Calculated properties

NaAg2ScCl6 (space group R3)
functional: PBEsol
modulus of rigidity (Hill average): 8.16 GPa
modulus of elasticity (Hill average): 22.66 GPa
elastic tensor component C11: 47.48 GPa
elastic tensor component C12: 31.08 GPa
elastic tensor component C13: 27.54 GPa

ordered In0.25Ga0.75Te0.5S0.5 (space group P3m1), at 6 GPa
functional: PBE0-1/3
calculated minimum direct energy gap: 1.908 eV

SrCoSi (space group P4/nmm)
functional: PET-OMat-S (machine-learned potential)
modulus of rigidity (Hill average): 17.26 GPa
modulus of elasticity (Hill average): 40.20 GPa
elastic tensor component C11: 111.0 GPa
elastic tensor component C12: 13.80 GPa
elastic tensor component C13: 2.16 GPa
elastic tensor component C33: 11.20 GPa

PdTl2F6 (space group Fm-3m), -2.25% uniaxial strain along [110]
functional: r²SCAN
lowest zone-centre optic mode frequency (negative when imaginary): 43.61 cm-1
ε∞ (isotropic average): 2.999
long-wavelength index of refraction (isotropic average): 1.732

magnesium silicide (space group P-62m)
functional: PET-MAD-S 1.6 (machine-learned potential)
mean atomic volume: 19.4 Å³ per atom
experimental value: Mg2Si (Fm-3m): volume = 21.22 Å³/atom (diffraction)

MoAlSi (space group Fdd2)
functional: SOGGA
formation energy from the elements: -0.49 eV per atom

Ba2AgMg (space group Amm2)
functional: HSE06
density of electronic states g(E) within roughly 0.2 eV on either side of the Fermi level: 0.688 states/eV per atom
mean carrier speed at the Fermi energy: 3.982 10⁵ m/s
modulus of rigidity (Hill average): 6.96 GPa
modulus of elasticity (Hill average): 18.15 GPa
ν_VRH: 0.305
polycrystalline longitudinal sound velocity: 2.476 km s⁻¹

BaCaBiF (space group P4/nmm)
functional: r²SCAN
formation energy from the elements: -2.22 eV per atom

Rh2PdZn3 (space group P4/mmm), +0.5% biaxial strain in the (100) plane
functional: vdW-DF2
density of electronic states g(E) within roughly 0.2 eV on either side of the Fermi level: 0.470 states/eV per atom
strain energy: 0.242 meV atom⁻¹
⟨σ∥⟩ (tension positive): 0.681 GPa

Sc2CoPd (space group P4/mmm)
functional: MACE-MPA-0 (machine-learned potential)
formation energy from the elements: -0.65 eV per atom

LiCa4B3N6 (space group Im-3m)
functional: r²SCAN
mean atomic volume: 12.7 Å³ per atom
experimental value: volume = 12.86 Å³/atom (diffraction)

HfZrO4 (space group Pc)
functional: BEEF-vdW
ΔH_mix relative to HfO2 (P21/c) and ZrO2 (P21/c): 1.007 meV atom⁻¹

PtPd2 (space group Cmcm), -1.5% uniaxial strain along [001]
functional: rev-vdW-DF2
mean atomic volume: 15.2 Å³ per atom

Sb2Se2Te (space group R-3m), -2% uniaxial strain along [11-20]
functional: r²SCAN+D3(BJ)
strain energy: 2.373 meV atom⁻¹
σ_uniaxial (tensile > 0): -1.330 GPa

YZrCu2 (space group Amm2)
functional: r²SCAN
formation energy from the elements: -0.13 eV per atom

InGaNBi (space group P3m1)
functional: r²SCAN
crystallographic density Dx: 7.163 g cm⁻³
mean NN distance: 2.224 Å
unit-cell parameter a: 3.458 Å
c-axis length: 9.125 Å
average N-site bond length (4 nearest neighbors): 2.104 Å

ordered CdS0.25Se0.75 (space group P-4m2)
functional: PBEsol
calculated minimum direct energy gap: 0.575 eV

Sc2TiRu3Si3 (space group Amm2)
functional: PBEsol
mean atomic volume: 14.6 Å³ per atom

WMoTaC3 (space group P-6), on the lattice of WMoCrC3
functional: HSE06
remark: without LO-TO splitting
highest phonon wavenumber at q = 0 (without LO–TO splitting): 771 cm-1

TiNbGe (space group Pmm2)
functional: r²SCAN
unit-cell parameter a: 3.684 Å
lattice constant b: 3.704 Å
c-axis length: 7.315 Å
crystallographic density Dx: 7.102 g cm⁻³
mean NN distance: 2.635 Å

Rh (space group I4/mmm)
functional: HSE06
mean atomic volume: 13.9 Å³ per atom
experimental value: Rh (Fm-3m): volume = 13.75 Å³/atom (diffraction)

K2TaBiO6 (space group Fm-3m)
functional: DSH
calculated energy band gap: 2.81 eV

Ti2Ni3Pd3 (space group C222)
functional: r²SCAN
crystallographic density Dx: 9.260 g cm⁻³
mean NN distance: 2.593 Å
unit-cell parameter a: 5.327 Å
lattice constant b: 7.466 Å
c-axis length: 5.331 Å
mean bond length at the Pd site for 12-fold coordination: 2.663 Å

tungsten mononitride (space group Pm-3m)
functional: PBEsol
calculated energy band gap: 0.00 eV

Pb2BiNbO6 (space group R3)
functional: r²SCAN+rVV10
lowest zone-centre optic mode frequency (negative when imaginary): 72.86 cm-1

InAu2Bi (space group Pm)
functional: HSE06
remark: doubtful: it relaxed to a cell whose proportions differ from the given one's by over 8%
calculated energy band gap: 0.00 eV

TaMo3 (space group Cmcm)
functional: HSE06
mean atomic volume: 15.9 Å³ per atom

Cd4Hg3S6Se (space group R3m)
functional: PBEsol
formation energy from the elements: -0.45 eV per atom

Cd4Se3Te (space group R3m)
functional: r²SCAN+SOC
mean atomic volume: 30.4 Å³ per atom

antifluorite lithia, +0.8% biaxial strain in the (110) plane
functional: HSE06
calculated energy band gap: 6.60 eV
experimental value: unstrained Li2O (Fm-3m): band gap = 8.0 eV

Hf2Zr2CN (space group Cmmm)
functional: HSE06
mean atomic volume: 16.1 Å³ per atom

CuAgAl2C2O2Cl8 (space group P1), +1.5% uniaxial strain along [010]
functional: PET-OMat-S+D3(BJ) (machine-learned potential)
mean atomic volume: 23.9 Å³ per atom